Computed values

Q: What does optB88-vdW give for a chlorine-for-sulfur substitution (next to 1 Nb and 2 W) in a sheet of NbS6W2 (1 in every 30 substituted)?
A: The density of states within about 0.4 eV of the Fermi energy is 0.285 states/eV per atom.

Q: What does r2SCAN+rVV10 give for Pb substituting for Ga in InGaP2 (Pmn21) (under -2.25% of biaxial strain in the (001) plane, 1 in 8) (remark: doubtful: it includes the strain energy of another functional's geometry)?
A: The ΔE_sub is 2.40 eV.

Task: estimate the rVV10 result for a fluorine-for-oxygen substitution (site 2 of 6) in ordered W0.5Mo0.5O3 (Pm, #6) ((001) biaxial strain ε_∥ = +3% (ordered-cell indexing), 1 of 24 sublattice sites).
Answer: calculated largest energy gap near the Fermi level 1.261 eV and calculated energy of the lowest unoccupied state relative to the highest occupied state 0.000 eV

Q: What does PBEsol give for CaP2Pd2 (I4/mmm, #139)?
A: The a is 4.116 Å, the lattice constant c is 9.618 Å, the ρ_calc is 6.418 g/cm3, the average nearest-neighbor distance ⟨d_NN⟩ is 2.468 Å and the smallest interatomic separation is 2.173 Å.
Experiment gives it a = 4.145 Å (ThCr2Si2 type, X-ray powder diffraction).

Task: estimate the PBE result for rock-salt CsCl (Fm-3m).
Answer: cell volume per atom 44.1 Å³ per atom
Experiment gives it a volume of 43.24 Å³/atom (diffraction).

Task: estimate the rigid-ion Morse (force field) result for Ca3CoO6Ti (R-3c, #167).
Answer: Voigt–Reuss–Hill shear modulus 56.50 GPa, E_VRH 145.3 GPa, elastic stiffness c11 180.5 GPa, elastic stiffness c12 93.00 GPa, elastic stiffness c13 50.70 GPa and elastic stiffness c33 273.8 GPa

Task: estimate the LDA result for a neutral Ge interstitial in orthorhombic MgGeN2 (Pna21) (32-atom cell, from the pure elements) (remark: doubtful: it includes the strain energy of another functional's geometry).
Answer: energy of formation 6.92 eV

Task: estimate the PBEsol result for a thin film exposing the (110) face of AlAs (thickness ≈ 14 Å, N substituted for the outermost As).
Answer: vacuum work function 4.74 eV

Task: estimate the PBEsol result for the GaInO3 (0001) surface (R-3, #148) (d_slab = 4.7 Å).
Answer: γ_surf 1.28 J/m^2

Q: What does PBEsol give for Al3GaN4 (P-43m)?
A: The cell volume per atom is 10.7 Å³ per atom.

Q: What does PBE+D3(BJ) give for a two-dimensional (2D) nanosheet of CdCl6Hf (R3, #146) (1L)?
A: The E_vac − E_VBM is 7.96 eV.

Q: What does PBE give for a neutral Hf interstitial in HfZrS4 (P-3m1) (36-atom cell)?
A: The total spin magnetic moment of the cell is 0.000 Bohr magnetons and the largest local spin magnetic moment μ_spin is 0.000 Bohr magnetons.

Task: estimate the PBE0@PBE result for a bismuth-for-tellurium substitution in ordered MgS0.5Te0.5 (Cm, #8) ((11-20) biaxial strain ε_∥ = +2.4% (ordered-cell indexing), 1 of 8 sublattice sites).
Answer: total spin magnetic moment of the cell 1 Bohr magnetons and largest local spin magnetic moment μ_spin 0.203 Bohr magnetons

Task: estimate the r2SCAN+rVV10 result for Mo2O8Zr (P-3m1, #164).
Answer: calculated E_g (direct) 3.653 eV

Q: What does PBE give for the perovskite LaO3Sc (001) surface (d_slab = 5.6 Å)?
A: The calculated E_g (direct) is 3.444 eV.
Measurements on bulk LaO3Sc (Pnma) find a band gap of 6.0 eV (onset of optical conductivity).

Task: estimate the PBEsol result for a nitrogen-for-oxygen substitution (site 1 of 3) in CoMg4O5 (R-3m, #166) (6.67% N doping).
Answer: density of states within about 0.4 eV of the Fermi energy 0.265 states/eV per atom, total spin magnetic moment of the cell 9.741 Bohr magnetons and largest local spin magnetic moment μ_spin 2.599 Bohr magnetons